Simulation summary

crystal  symmetry  case  method  theoretical band gap [eV]  lab value
Mg5AgIn  P4/mmm  -  HSE06 hybrid DFT  0.0  -
Li2HgSiS3Se  P1  -  SCAN0  4.2  -
Ru3Ir  Pmm2  -  LAK  0.0  -
SnBi2PbO6  R3  keeping the FeBi2PbO6 lattice  evGW0@r2SCAN  2.3  -
Mn3Pt4Ni  Cmmm  -  r2SCAN meta-GGA  0.0  -
ordered In0.4Al0.6P0.2As0.8  Imm2  biaxial ε_∥ = +3%, (001) plane  GW (G₀W₀@HSE06)  1.9  -
Y5ScGa2O2  Amm2  -  BLYP  0.0  -
ordered Cs0.5Rb0.5LaO2  P-6m2  uniaxial strain ε = -2% along [1-100]  DD-RSH-CAM  5.6  -
Na2MnSnTe4  P-4  -  DD-PBE0  1.2  -
ordered Ba0.5Sr0.5FeO3  P4/mmm  sheared by +4.5% between the [001] and [100] axes  HSE06 hybrid DFT  0.0  -
TaMo6Cr  C2/m  C2/m configuration  HSE06 hybrid DFT  0.0  -
ordered In0.2Ga0.8P0.6Sb0.4  Imm2  -  PBEsol0  1.3  -
Hg3ZnS4  P-43m  P-43m order  HSEsol  0.9  -
Sc2In3YN6  P3m1  -  HSE06 hybrid DFT  2.4  -
Ga5Al3Se7S  P3m1  at 0.5 GPa  DSH  2.0  -
CsRhS2  R-3m  -  DSH  2.4  -
RbAlP  C2/m  uniaxial strain ε = -0.8% along [010]  DFT (PBEsol)  0.7  -
YLuC3N6  Cm  keeping the YScC3N6 lattice  r2SCAN meta-GGA  2.8  -
CB4Cl6O  R3m  -  HSE06+D3  5.4  -
InGa2Al3P6  R3  -  MS1  2.0  -
ordered GaTe0.5Se0.5  P3m1  -  GW (G₀W₀@HSE06)  1.7  GaTe0.5Se0.5 (alloy, monoclinic, C2/m): band gap = 1.8 eV (nanostructure, photoluminescence)
SrCu2O3  Pmmn  -0.8% biaxial strain in the (010) plane  r2SCAN meta-GGA  0.0  -
V3Se2Te4  P3m1  FM state  r2SCAN+D3(BJ)  0.0  -
SiP2O6F2  P-3  -  DD-r2SCANH  11.4  -